SevenNet-l3i5 (machine-learned potential) predicts that the (110) surface of VPd (P4/mmm) (9.4 Å film) has a surface energy γ of 1.96 J m⁻². r2SCAN+rVV10 gives a neutral vacant cobalt site in AuCoO2 (No. 166) (28-atom cell) a computed maximum gap around the Fermi energy of 0.340 eV and a computed E_gap (HOMO-LUMO) of 0.000 eV. DD-r2SCANH gives HfZrSSe3 (P2/m) a computed maximum gap around the Fermi energy of 1.093 eV and a computed E_gap (HOMO-LUMO) of 1.093 eV. HISS predicts that perovskite InCrO3 (remark: not the ground state) has a max. atomic spin moment m_s of 2.615 Bohr magnetons. In experiments on it, the ordered moment is 2.5 μB (for Cr, 1.5 K, neutron powder diffraction). DFT (r2SCAN) gives a BaFeRhP2(100) slab (No. 119) (3.8 Å film) a surface energy γ of 1.10 J m⁻². rVV10 gives a vanadium-on-hafnium substitution (site 5 of 5) in ordered HfSe1.4Te0.6 (No. 156) (1 in 15) an electronic DOS in a window of about ±0.4 eV centered on the Fermi energy of 0.254 states/eV per atom, a spin polarisation of the electronic states near the Fermi level of 24.57 %, a net μ_spin per cell of 1.528 Bohr magnetons and a max. atomic spin moment m_s of 1.637 Bohr magnetons. DFT (r2SCAN) predicts that a neutral vacant germanium site in SnGeSi10 (No. 156) (48-atom cell) has a mean outward NN displacement Δr around the defect of -0.610 Å and a largest atomic shift in the host crystal of 2.063 Å. rVV10 gives an antimony-on-germanium substitution in stannite Cu2ZnGeSe4 (No. 121) (1 in 4) (remark: doubtful: it includes the strain energy of another functional's geometry) a substitutional energy of 0.73 eV. DFT (PBEsol) predicts that CoPt2 (No. 141) has a cell volume per atom of 13.7 Å³ per atom. BEEF-vdW predicts that a cadmium-on-tin substitution (site 5 of 5) in Zr4NbNi5Sn5 (No. 160) (1 in 15) (remark: doubtful: it includes the strain energy of another functional's geometry) has a substitutional energy of 1.48 eV. r2SCAN+D3(BJ) predicts that a ScBiO3(100) slab (No. 62) (5.8 Å film) has a conduction band minimum below the vacuum level of 2.78 eV. r2SCAN+D3(BJ)-ATM predicts that NaLi3Ca4Tl4Sn4 (P-43m) has a mixing energy relative to NaCaTlSn and LiCaTlSn in the F-43m structure of 1.272 meV per atom. PET-MAD-S 1.6 (machine-learned potential) predicts that FrCsTeCl6 (F-43m) has a cell volume per atom of 31.8 Å³ per atom. DFT-LDA gives a CuAsO4(110) slab (No. 109) (9.0 Å film) (remark: doubtful: it includes the strain energy of another functional's geometry) a surface energy γ of 0.75 J m⁻². DFT-LDA predicts that a neutral gold antisite on the copper site in AuCuIn4 (No. 123) (24-atom cell, from the pure elements) (remark: doubtful: it includes the strain energy of another functional's geometry) has a defect formation energy of -0.82 eV. DFT (r2SCAN) gives a lead-on-indium substitution (site 2 of 6) in In6AlP7 (No. 160) (1 in 18) (remark: doubtful) a net μ_spin per cell of 0.250 Bohr magnetons and a max. atomic spin moment m_s of 0.038 Bohr magnetons. DFT (r2SCAN) gives a Sc4Au3Ge(10-10) slab (No. 166) (4.1 Å film) a mean nearest-neighbour (NN) spacing of 2.732 Å, a slab thickness between the outermost nuclei of 3.364 Å and a smallest interatomic separation of 2.643 Å. hybrid DFT (HSE06) gives Ag4HgGe2S7 (No. 9) an enthalpy of formation of -0.32 eV atom⁻¹. DFT-LDA predicts that ZrMoGe (No. 62) (remark: doubtful: it includes the strain energy of another functional's geometry) has an enthalpy of formation of -0.64 eV atom⁻¹. r2SCAN+D3(BJ)+SOC gives a freestanding sheet of RhSbS3 (No. 11) (1 layer) an enthalpy of formation of -0.43 eV atom⁻¹. HISS gives a ScS(10-10) slab (No. 194) (9.2 Å film) a work function Φ of 3.43 eV. DFT (PBEsol) gives VPdAu (No. 107) an elastic stiffness coefficient c13 of 161.8 GPa, an elastic stiffness coefficient c33 of 270.9 GPa, an elastic stiffness coefficient c44 of 93.18 GPa, a ν_H of 0.334, a longitudinal acoustic velocity (polycrystalline average) of 4.745 km/s and a transverse acoustic velocity v_T in polycrystalline form of 2.370 km/s. MGGAC gives Hf2Zr4PtAu3Ni2Al6 (Cm) an electronic DOS in a window of about ±0.4 eV centered on the Fermi energy of 0.464 states/eV per atom. MACE-MPA-0 (machine-learned potential) gives a zinc-on-copper substitution in Rb2Cu2TiS4 (No. 132) (1 in 8) a substitutional energy of -0.11 eV. DFT (PBEsol) gives PdS (No. 164) (under +2% of biaxial strain in the (0001) plane) an electronic DOS in a window of about ±0.4 eV centered on the Fermi energy of 0.577 states/eV per atom. hybrid DFT (HSE06) predicts that a V2Mo13(110) slab (No. 2) (8.3 Å film) (remark: doubtful: it includes the strain energy of another functional's geometry) has a surface energy γ of 3.68 J m⁻². r2SCAN+D3(BJ) gives K substituting for Sr in SrBi2O4 (C2/m) (1 in 4) a lattice constant a of 19.14 Å, a b-axis lattice constant of 4.331 Å, a unit-cell parameter c of 5.915 Å, an average nearest-neighbor distance at the 7-coordinate dopant site of 2.807 Å and a change in average atomic volume of -2.522 %. DFT-LDA gives Ag2Zn4AlGaSe8 (Amm2) (remark: doubtful: it includes the strain energy of another functional's geometry) a mixing energy relative to AgZn2AlSe4 and AgZn2GaSe4 in the I-42m structure of 0.235 meV per atom. hybrid DFT (HSE06) predicts that Cu10Hg4AlGa (Cmmm) (remark: doubtful: the cell and its end members may not have kept one structure) has a mixing energy relative to Cu5Hg2Al and Cu5Hg2Ga in the I4/mmm structure of 0.305 meV per atom. HSE03 gives IrCo2Al3 (No. 123) an electronic DOS in a window of about ±0.4 eV centered on the Fermi energy of 0.330 states/eV per atom, a spin polarisation of the electronic states near the Fermi level of -12.78 % and a max. atomic spin moment m_s of 1.015 Bohr magnetons. DFT (r2SCAN) gives La3Pt3InGa2 (Amm2) an elastic Debye temperature θ_D of 183.0 K. DFT (PBEsol) predicts that a neutral vacant aluminum site (site 2 of 3) in In3Al3N4P2 (No. 1) (24-atom cell) has a net μ_spin per cell of 0.914 Bohr magnetons and a max. atomic spin moment m_s of 0.141 Bohr magnetons.